1. SnPtS2SeTe (Pm, no. 6), periodic 1/1 multilayer: DFT-PBE (remark: doubtful: it includes the strain energy of another functional's geometry) formation energy -0.3 eV/atom
2. Cd4AsPCl2 (Pm, no. 6), periodic 2/2 multilayer: DFT-PBEsol formation energy -0.3 eV/atom
3. HfTaZr2Nb2N6 (P3m1, no. 156), periodic 1/1 multilayer: DFT-PBE formation energy -1.3 eV/atom
4. TaS2, sheet: DFT (LDA) formation energy -1.2 eV/atom
5. In2AlGaSb2As2 (Pc, no. 7), periodic 2/2 multilayer: DFT-PBE (remark: doubtful: it includes the strain energy of another functional's geometry) formation energy -0.2 eV/atom
6. ZrTiSi2 (Pmn21): DFT-PBE formation energy -0.8 eV/atom
7. AlB2P2As (I-4m2, no. 119): DFT-PBEsol formation energy -0.2 eV/atom
8. MoAlN2 (P3m1, no. 156): DFT (LDA) formation energy -1.0 eV/atom
9. CoNiAgCuSn4 (Pm), 2 + 2 superlattice: r²SCAN+rVV10 (remark: doubtful: it includes the strain energy of another functional's geometry) formation energy 0.0 eV/atom
10. MnCoPt3Ni3 (Pmm2, no. 25), periodic 1/1 multilayer: revPBE (remark: doubtful: it includes the strain energy of another functional's geometry) formation energy -0.2 eV/atom
11. Nb2Re (Fmmm): MACE-MPA-0 (machine-learned potential) formation energy -0.1 eV/atom
12. Al3Ga3P2As2Sb2 (Pc), 2 + 2 superlattice: PET-OMAD-S (machine-learned potential) formation energy -0.3 eV/atom
13. LaScLu2O6 (P3m1), 1 + 1 superlattice: DFT-PBE formation energy -3.5 eV/atom
14. Ag2InGaSe4 (I-4), 1 + 1 superlattice: SevenNet-0 (machine-learned potential) formation energy -0.4 eV/atom
15. InBPSb (P3m1): DFT (LDA) formation energy 0.1 eV/atom
16. NiFe (P-6m2, no. 187): SevenNet-l3i5 (machine-learned potential) formation energy 0.0 eV/atom
17. CdZnS2 (P3m1, no. 156): DFT-PBEsol formation energy -0.7 eV/atom
18. HfTiBC (Pmc21, no. 26), periodic 1/1 multilayer: r²SCAN+rVV10 (remark: doubtful: it includes the strain energy of another functional's geometry) formation energy -0.7 eV/atom
19. MgCdZn2O4 (P3m1, no. 156), periodic 3/3 multilayer: DFT-PBEsol formation energy -1.6 eV/atom
20. Ge2SSe (Cm, no. 8): DFT-PBEsol formation energy -0.3 eV/atom
21. SnPbSi2CGe3 (Pm), 2 + 2 superlattice: DFT-r2SCAN formation energy 0.3 eV/atom
22. Sn2SeS3 (C2, no. 5): DFT-PBEsol formation energy -0.3 eV/atom
23. TiZrSi (Cmcm, no. 63): PET-OMAD-S (machine-learned potential) formation energy -0.7 eV/atom
24. Co2FeSi (Fm-3m): DFT (LDA) (remark: doubtful: it includes the strain energy of another functional's geometry) formation energy -0.3 eV/atom [expt.: formation enthalpy -154 kJ/mol (powder, 298 K, high-temperature direct synthesis calorimetry)]